Computed values

HSE12s predicts that NaAlSnPbO6 (No. 146) has a calculated band gap of 2.62 eV.

SCAN+rVV10 predicts that PbNb6S16 (No. 38) (under 4 GPa pressure) has a density of states within about 0.4 eV of the Fermi energy of 0.243 states/eV per atom.

DFT-PBEsol gives ZrPt5Co2 (I4/mmm) a bulk modulus of 245 GPa.

DFT-PBEsol predicts that K4WO5 (I4) has an isotropic shear modulus μ (Hill approximation) of 11.82 GPa, a Hill-averaged Young's modulus of 31.15 GPa, an elastic stiffness constant C11 of 35.46 GPa, an elastic stiffness constant C12 of 24.94 GPa and an elastic stiffness constant C13 of 23.45 GPa.

DFT-r2SCAN predicts that ZrTa3Pt2Ge4 (No. 8) (under uniaxial strain of +1% in the [001] direction) has a longest Ge bond length in the first coordination shell of 2.966 Å and a ⟨ε⊥⟩ of -0.352 %.

DFT-PBEsol gives BaAg2 (P6/mmm) an average volume per atom of 28.4 A^3/atom. Measurements on BaAg2 (Imma) find a volume of 28.16 Å³/atom (diffraction).

WC predicts that K4NaLiB2P4 (No. 8) has a ΔHf of -0.39 eV/atom.

DFT-r2SCAN predicts that ZnSi5 (No. 65) has a ρ of 3.924 g/cm^3, an average distance from each atom to its closest neighbor of 2.609 Å, a cell parameter a of 3.449 Å, a unit-cell edge length b of 12.51 Å, a c-axis length of 4.039 Å and a mean bond length between the Si site and its 12 nearest neighbours of 2.756 Å.

LC-ωPBE gives Ag6AsPO8 (No. 146) (-4.5% equibiaxial strain in (10-10)) (remark: doubtful: the cells may differ in a second way, such as a distortion that only some of them made, so their differences needn't come from the stated change) a calculated direct gap Eg,dir of 7.125 eV.

DFT-r2SCAN predicts that TaNbPd4 (No. 65) (-2% equibiaxial strain in (001)) has a calculated band gap of 0.00 eV.

DFT-HSE06 predicts that Fe6AlGe (No. 187) (NM calculation) (remark: doubtful: it includes the strain energy of another functional's geometry) has a relative energy vs. the run started from ferromagnetic order of 1864 meV per Fe atom.

HSE06@PBE gives BaAl2ZrO6 (No. 123) (under 10 GPa pressure) a calculated direct gap Eg,dir of 4.099 eV.